Simulation summary

* SrFe(PO4)2 (P-1): r2SCAN+U maximum spin moment within an atomic sphere 3.90 μ_B
* CsMnHfS3 (Cmcm): r²SCAN magnetic moment at the Mn site 3.70 μ_B, magnetic moment at the Hf site -0.19 μ_B
* Fr3UBr6 (P21/c): r2SCAN+U width of the fully spin-polarized energy window below the VBM 2.53 eV, E_CBM(opposite spin) − E_CBM 0.05 eV
* Rb6RuF12 (R-3): r²SCAN Rb 4p orbital occupancy per atom 6.0, occupied Rb 4p band center relative to the valence band maximum -7.35 eV, Ru 4d orbital occupancy per atom 5.2, occupied Ru 4d band center relative to the valence band maximum -5.24 eV, F 2p orbital occupancy per atom 5.6, occupied F 2p band center relative to the valence band maximum -2.06 eV
* LaAg3Ga (Cmcm): r²SCAN σ_abs/V for a small spherical nanoparticle in water at λ = 400–700 nm 29 μm²/μm³, σ_abs/V for a small spherical nanoparticle in water at λ = 700–1350 nm 4.7 μm²/μm³
* Ba2CeMnS5 (Cmc21): r2SCAN+rVV10 shifted to the HSE06 gap real part of the refractive index for E ∥ a at 589 nm 2.65, refractive index at 589 nm for light polarized along b 2.74, index of refraction along c at a wavelength of 589 nm 2.55
* C8H8N2O4S2 (P-1): r2SCAN+rVV10 volume per atom 11 Å3/atom [experimental value: volume = 11.59 Å³/atom (143 K, diffraction)]
* Ta2MoCr (P4/mmm): r²SCAN ε_2 at 0.5 eV excluding the intraband (Drude) term 57, ε_2 at 0.75 eV excluding the intraband (Drude) term 56, ε_2 at 1 eV excluding the intraband (Drude) term 40, ε_2 at 1.25 eV excluding the intraband (Drude) term 28, ε_2 at 1.5 eV excluding the intraband (Drude) term 20, ε_2 at 2 eV excluding the intraband (Drude) term 19
* La4Bi2S9 (Pnma): r2SCAN+rVV10 mean atoms-in-molecules (AIM) charge on La 1.92 e, mean atoms-in-molecules (AIM) charge on Bi 1.39 e, mean atoms-in-molecules (AIM) charge on S -1.16 e
* Ca3MgSn12 (P4/mmm): r²SCAN σ_abs/V for a small spherical nanoparticle in water at λ = 400–700 nm 8.5 μm²/μm³, σ_abs/V for a small spherical nanoparticle in water at λ = 700–1350 nm 1.5 μm²/μm³
* BaAgCr2O8 (P-1): r²SCAN volume per atom 14 Å3/atom
* TlIn2PuI6 (R3): r2SCAN+rVV10 electron DOS effective mass 12 m_0, CB effective density of states at 300 K 9.9e+20 per cm³, separation between the lowest conduction band and the next one of the same spin 0.00 eV, spin splitting between the conduction band edges 1.70 eV, m_h* 1.5 m_0, hole density-of-states effective mass 1.1 m_0
* HgH2S (C2/m): r2SCAN+rVV10 Hg 5d orbital occupancy per atom 10, occupied Hg 5d band center relative to the valence band maximum -5.62 eV, H 1s orbital occupancy per atom 0.6, occupied H 1s band center relative to the valence band maximum -6.07 eV, S 3p orbital occupancy per atom 4.5, occupied S 3p band center relative to the valence band maximum -3.68 eV
* Y2ReC2 (Pnma): r²SCAN formation energy from the elements -0.6 eV per atom
* Dy(OH)2Br (P21/m): r2SCAN+rVV10 (remark: 4f levels left out) E above hull 0.0 meV/atom, volumetric mass density 6.18 g/cm^3
* Tl3Ce3HfS8 (R-3m): r2SCAN+rVV10 mean atoms-in-molecules (AIM) charge on Tl 0.63 e, mean atoms-in-molecules (AIM) charge on Ce 1.86 e, mean atoms-in-molecules (AIM) charge on Hf 2.26 e, mean atoms-in-molecules (AIM) charge on S -1.22 e
* MoZn7 (Fm-3m): r²SCAN EFG tensor eigenvalue V_zz for Mo 0.00 ×10²¹ V/m²
* Mg2Ag5Al (Pbam): r²SCAN EFG tensor eigenvalue V_zz for Mg -0.16 ×10²¹ V/m², EFG asymmetry parameter η at the Mg site 0.59, unsigned quadrupole coupling constant (QCC) of Mg 0.766 MHz, highest Mg NQR frequency 0.217 MHz, EFG tensor eigenvalue V_zz for Al -0.79 ×10²¹ V/m², EFG asymmetry parameter η at the Al site 0.90
* Fr2NaCrH6 (P-3m1): r²SCAN m_e* 1.00 m_0
* CsKUS3 (C2/c): r2SCAN+rVV10 m_e* 11.00 m_0
* BiMgSe2I (C2/m): r2SCAN shifted to the HSE06 gap + spin-orbit coupling principal refractive index at 589 nm (axis inclined 38° to c) 3.25, n(589 nm) at 40° from the a axis 3.65, refractive index at 589 nm for light polarized along b 3.87
* LaRh6GeAs3 (P-6m2): r²SCAN real part of the dielectric constant at a wavelength of 633 nm 8.3, imaginary permittivity ε″ at 633 nm 24
* ZrTi2Ni9 (R-3m): r²SCAN color coordinate L* 85, a* (CIELAB colour) -2, colour coordinate b* 0.00, chroma in the CIE L*a*b* colour space 2
* P2S3 (Pmn21): r2SCAN+rVV10 hole density-of-states effective mass 5.7 m_0, valence band effective density of states N_v at 300 K 3.4e+20 per cm³, VB1–VB2 splitting 0.00 eV